Computed values

At the r²SCAN level, Rb4Au4Se2TeS (#44) (6 GPa) shows a lattice constant a of 6.299 Å, a lattice constant b of 12.53 Å, a lattice constant c of 8.163 Å, a density of 7.460 g/cm³, a mean distance to the nearest neighbour of 2.673 Å and a shortest distance from Te to its first shell of neighbours of 2.566 Å.
At the r²SCAN level, GaAl3AsSb3 (R3m) (+1.5% uniaxial strain along [1-100]) shows a lattice constant a of 4.318 Å, a lattice constant c of 41.78 Å, a density of 4.406 g/cm³, a mean distance to the nearest neighbour of 2.591 Å, a shortest distance from Ga to its first shell of neighbours of 2.638 Å and a longest distance from Ga to its first shell of neighbours of 2.649 Å.
At the rVV10 level, HgAsP (#8) shows a lattice constant a of 6.047 Å, a lattice constant b of 3.491 Å, a lattice constant c of 7.687 Å, a density of 6.500 g/cm³, a mean distance to the nearest neighbour of 2.773 Å and a mean distance from As to its 3 nearest neighbours of 2.414 Å.
According to r²SCAN, AgAlO2 (P63/mmc) (+3% uniaxial strain along [0001]) has a lattice constant a of 2.868 Å, a lattice constant c of 12.63 Å, a density of 6.159 g/cm³, a mean distance to the nearest neighbour of 1.988 Å, a shortest distance from Al to its first shell of neighbours of 1.925 Å and a longest distance from Al to its first shell of neighbours of 1.925 Å. In the lab, unstrained AgAlO2 (P63/mmc) shows a = 2.896, c = 12.219 Å (structure determination).
According to HSE06, InGa2Al2As5 (#119) has a lattice constant a of 4.074 Å, a lattice constant c of 28.90 Å, a density of 4.727 g/cm³, a mean distance to the nearest neighbour of 2.483 Å, a shortest distance from Ga to its first shell of neighbours of 2.467 Å and a longest distance from Ga to its first shell of neighbours of 2.478 Å.
At the r²SCAN level, Cu2HgSnS4 (I-42m) (+0.75% biaxial strain in the (001) plane) shows a lattice constant a of 5.629 Å, a lattice constant c of 10.82 Å, a density of 5.566 g/cm³, a mean distance to the nearest neighbour of 2.362 Å, a shortest distance from S to its first shell of neighbours of 2.313 Å and a longest distance from S to its first shell of neighbours of 2.576 Å. When unstrained Cu2HgSnS4 (tetragonal, I-42m) is measured, a = 5.58 Å and the density is 5.56 g/cm³ (experimental density).
At the r²SCAN level, Sr3Bi2 (R-3) shows a lattice constant a of 9.934 Å, a lattice constant c of 21.31 Å, a density of 5.588 g/cm³ and a mean distance to the nearest neighbour of 3.360 Å.
According to r²SCAN, MgSc2Pd3 (#123) has a lattice constant a of 3.275 Å, a lattice constant c of 9.631 Å, a density of 6.968 g/cm³, a mean distance to the nearest neighbour of 2.810 Å, a shortest distance from Pd to its first shell of neighbours of 2.799 Å and a longest distance from Pd to its first shell of neighbours of 3.275 Å.
At the r²SCAN level, Rh3Pt3Au2Zn4 (I4/mmm) (-1.6% uniaxial strain along [001]) shows a lattice constant a of 4.241 Å, a lattice constant c of 19.31 Å, a density of 14.81 g/cm³, a mean distance to the nearest neighbour of 2.615 Å, a shortest distance from Rh to its first shell of neighbours of 2.574 Å and a longest distance from Rh to its first shell of neighbours of 2.999 Å.
At the HSE06 level, KNa2TlBrCl3 (#6) (biaxial ε∥ = +1.5%, (001) plane) shows a lattice constant a of 7.547 Å, a lattice constant b of 4.362 Å, a lattice constant c of 7.537 Å, a density of 3.374 g/cm³, a mean distance to the nearest neighbour of 2.982 Å and a shortest distance from Br to its first shell of neighbours of 3.019 Å.
At the HSE06 level, SrAl2O4 (#62) shows a lattice constant a of 9.209 Å, a lattice constant b of 2.902 Å, a lattice constant c of 10.58 Å, a density of 4.828 g/cm³ and a mean distance to the nearest neighbour of 1.995 Å.
At the PBEsol level, Sr2Cu2CoO2S2 (#139) shows a lattice constant a of 3.792 Å, a lattice constant c of 18.65 Å, a density of 5.663 g/cm³ and a mean distance to the nearest neighbour of 2.258 Å. When it is measured, a = 3.991, c = 17.716 Å (diffraction).
At the r²SCAN level, GaAlNP (#160) (biaxial ε∥ = +0.5%, (0001) plane) shows a lattice constant a of 3.537 Å, a lattice constant c of 17.32 Å, a density of 3.762 g/cm³, a mean distance to the nearest neighbour of 2.036 Å, a shortest distance from Ga to its first shell of neighbours of 2.126 Å and a longest distance from Ga to its first shell of neighbours of 2.324 Å.
According to r²SCAN, SrPtO3 (#63) has a lattice constant a of 3.215 Å, a lattice constant b of 10.29 Å, a lattice constant c of 7.584 Å, a density of 8.756 g/cm³ and a mean distance to the nearest neighbour of 2.130 Å.
According to r²SCAN, Cs2CaSe2 (#72) has a lattice constant a of 7.989 Å, a lattice constant b of 14.43 Å, a lattice constant c of 7.333 Å, a density of 3.644 g/cm³ and a mean distance to the nearest neighbour of 3.141 Å.
At the r2SCAN+D3(BJ) level, SbP (#164) shows a lattice constant a of 3.718 Å, a lattice constant c of 9.223 Å, a density of 4.593 g/cm³, a mean distance to the nearest neighbour of 2.569 Å and a mean distance from Sb to its 3 nearest neighbours of 2.569 Å.